Simulation summary

fluorite-type PtSn$_2$ (Fm$\bar{3}$m, #225) was studied in DFT (PBE), where its volume equals 23.4 Å³ per atom. Experiment gives it a volume of 22.19 Å³/atom (diffraction).
Within WC, VNbN2 (Pmm2) is found to have a density of states within about 0.2 eV of the Fermi level of 0.135 states/eV per atom.
Within DFT (PBE), Y$_2$GeSiO$_7$ (Cm, #8) (+1.5% biaxial strain in the (010) plane) is found to have a mean electron mass of 0.48 electron masses.
Sn3GeSi2N8 (Pm) (-0.8% biaxial strain in the (010) plane) was studied in DFT (PBE) (remark: doubtful), where its hole mass (harmonic mean over directions) equals 1.681 m_e.
BaHg2Si2Se7 (Pc) (+3% biaxial strain in the (001) plane) was studied in DFT (PBEsol), where its lattice constant a equals 7.319 Å, its lattice constant b equals 7.790 Å, its lattice constant c equals 14.29 Å, its density equals 5.331 g/cm³, its mean distance to the nearest neighbour equals 2.423 Å and its shortest distance from Hg to its first shell of neighbours equals 2.512 Å.
NbS$_2$Cl$_2$ (C2/m, #12) (-1.6% uniaxial strain along [100]) was studied in PBE+D3(BJ), where its calculated smallest direct gap equals 1.300 eV.
Within DFT (PBE), InGaAsSb (R3m, #160) (on the lattice of InGaPSb) is found to have a mean distance to the nearest neighbour of 2.603 Å and a mean distance from the As site to its 4 nearest neighbours of 2.585 Å.
cubic perovskite RbPbI$_3$ was studied in revPBE, where its hole mass (harmonic mean over directions) equals 0.178 m_e, its shear modulus (Hill average) equals 5.77 GPa, its Young's modulus (Hill average) equals 15.05 GPa, its elastic constant C11 equals 29.57 GPa and its elastic constant C12 equals 4.44 GPa.